{"compound": "CdZrF6", "space_group": "#148", "system": "nonmagnetic calculation", "method": "r2SCAN+rVV10", "calculated band gap [eV]": 6.54}
{"compound": "MgNb2O6", "space_group": "Pbcn", "method": "evGW0", "calculated band gap [eV]": 5.86, "measured": "optical gap 4.2 eV (single crystal, 15 K, optical absorption edge)"}
{"compound": "Ag2CdSiTe3Se", "space_group": "#8", "method": "HSE06", "calculated band gap [eV]": 1.14}
{"compound": "ordered In0.5GaAl0.5O3", "space_group": "#8", "method": "HSE06", "calculated band gap [eV]": 4.08}
{"compound": "KWSbO6", "space_group": "#46", "method": "HSE06", "calculated band gap [eV]": 4.43}
{"compound": "CaAlF5", "space_group": "#14", "method": "HSE06", "calculated band gap [eV]": 9.65}
{"compound": "Er2CO", "space_group": "#166", "method": "r²SCAN", "remark": "4f levels left out", "calculated band gap [eV]": 0.00}
{"compound": "Cu2CdSn3S8", "space_group": "#166", "method": "HSE06", "calculated band gap [eV]": 1.50}
{"compound": "Sc35FeSb18P18", "space_group": "#156", "method": "PBEsol", "calculated band gap [eV]": 0.00}
{"compound": "AuSi29N40", "space_group": "#1", "method": "HSE06", "calculated band gap [eV]": 1.27}
{"compound": "Mg2GeO4", "space_group": "Fd-3m", "method": "DD-RSH-CAM with spin-orbit coupling", "calculated band gap [eV]": 7.20, "measured": "Mg2GeO4 (spinel, Fd-3m): optical gap 5.1 eV (film, spectroscopic ellipsometry)"}
{"compound": "DyPaO4", "space_group": "#141", "method": "r²SCAN", "remark": "4f levels left out", "calculated band gap [eV]": 3.21}